First-principles data

- Sn0.75Rh0.25S [Pnma, orthorhombic], configurationally random alloy: r2SCAN+rVV10 (remark: The cell didn't keep the structure that is given, since its atoms moved up to 2.5 Å from their sites, so its values are those of a distorted form) volume 22 Å³ per atom
- BaFeIrP2 [I4/mmm], random alloy: r²SCAN volume 19 Å³ per atom
- C10H14Cd2Cl4CuN4O8 [P-1, triclinic]: r2SCAN+rVV10 volume 12 Å³ per atom; vs observed: volume 12.39 Å³/atom (190 K, diffraction)
- Co2Mn0.25Zr0.75Sn [Fm-3m, cubic], configurationally random alloy: r²SCAN volume 15 Å³ per atom
- Ba6PdN [C2/m]: r2SCAN+rVV10 volume 45 Å³ per atom
- In4Cu3Sr8N5 [Immm, orthorhombic]: r²SCAN volume 22 Å³ per atom; vs observed: volume 22.43 Å³/atom (diffraction)
- Fe0.25La0.75Pd3 [Pm-3m, cubic], configurationally random alloy: r²SCAN volume 18 Å³ per atom
- iron(III) oxide (Fe2O3) [Ia-3, cubic]: r2SCAN+U volume 10 Å³ per atom; vs observed: Fe2O3 (R-3c): volume 10.09 Å³/atom (diffraction)